With r²SCANh, we obtain for mullite-type Bi₂Ga₄O₉ a mean atomic volume of 13 Å³/atom. As measured, Bi2Ga4O9 (Pbam) has a volume of 11.97 Å³/atom (293 K, diffraction).